{"formula": "YScMnNiIr", "sg": "Cm", "xc": "r2SCAN meta-GGA", "magnetic moment per atom [μB/atom]": 0.00}
{"formula": "AlIBr2", "sg": "P3112, trigonal", "case": "(10-10) facet", "xc": "r2SCAN meta-GGA", "remark": "perhaps lowered by a distortion", "γ_surf [J/m^2]": 0.11}
{"formula": "Cu12GeV4S16", "sg": "R3m", "xc": "r2SCAN meta-GGA", "enthalpy of formation [eV per atom]": -0.61}
{"formula": "Zn11P6S2", "sg": "I-43m, cubic", "xc": "HSE06 hybrid DFT", "computed min. direct gap [eV]": 1.58}
{"formula": "bismuth ruthenium oxide BiRu2O5", "sg": "Pnma, orthorhombic", "xc": "r2SCAN+rVV10", "average volume per atom [Å3/atom]": 11.2}
{"formula": "BaSe2S", "sg": "Cmm2, orthorhombic", "xc": "G0W0@r2SCAN (with r2SCAN's spin-orbit coupling added)", "computed lowest direct G₀W₀ quasiparticle gap including SOC [eV]": 2.47, "computed difference between the direct and fundamental band gaps (G0W0+SOC) [eV]": 0.00}
{"formula": "scandium zirconium titanium boride ScZr6TiB16", "sg": "P6/mmm, hexagonal", "xc": "r2SCAN meta-GGA", "average volume per atom [Å3/atom]": 10.0}
{"formula": "lanthanum tin silicide LaSn3Si3", "sg": "P3, trigonal", "xc": "r2SCAN meta-GGA", "magnetic moment per atom [μB/atom]": 0.00}
{"formula": "calcium copper oxide CaCuO2", "sg": "Cmmm, orthorhombic", "xc": "r2SCAN+U", "bulk modulus K [GPa]": 127, "experimental value": "CaCuO2 (P4/mmm): bulk modulus 96 GPa"}
{"formula": "Ti-Cd compound TiCd2", "sg": "P6/mmm, hexagonal", "xc": "PBEsol with the coupling to phonons", "Sommerfeld constant γ [mJ/(mol K²)]": 11.82}
{"formula": "Li-Sc-Rh-Bi compound LiScRhBi", "sg": "F-43m, cubic", "xc": "r2SCAN meta-GGA", "density [g/cm3]": 8.64, "energy above the convex hull of competing phases [meV/atom]": 75, "cohesion energy [eV per atom]": 4.04}
{"formula": "Mn-Fe-Pd compound Mn3Fe4Pd", "sg": "P4mm, tetragonal", "case": "(112) facet", "xc": "r2SCAN meta-GGA", "γ_surf [J/m^2]": 1.95}